Simulation summary

compound & space group & case & experimental value & method & calculated band gap [eV] \\
\hline
α-Zr & P63/mmc & +3% shear strain between [11-20] and [0001] & unstrained Zr (P63/mmc): band gap 0 eV (a metal, no gap) & r²SCAN & 0.0 \\
Co$_{2}$ZrGe$_{2}$ & I4/mmm, no. 139 & (110) biaxial strain, ε = +0.8% & - & PBEsol & 0.0 \\
Mg5S2Se2Te & R3m & - & - & HSE06 & 2.3 \\
Ca$_{2}$MgN$_{2}$ & C2/m, no. 12 & (001) biaxial strain, ε = +0.5% & - & r2SCAN+D3(BJ)-ATM & 0.5 \\
FrCdCl$_{3}$ & P6$_{3}$/mmc, no. 194 & - & - & DD-r2SCANH & 6.9 \\
CsLiTeCl$_{6}$ & P312, no. 149 & - & - & HSE12 & 4.2 \\
gallium monoselenide & P6$_{3}$/mmc, no. 194 & constrained to the GaS lattice & unstrained GaSe (P63/mmc): band gap 2.0 eV & HSE06+D3(BJ) & 1.5 \\
Pb$_{2}$BiNbO$_{6}$ & C2/m, no. 12 & - & - & PBEsol & 1.7 \\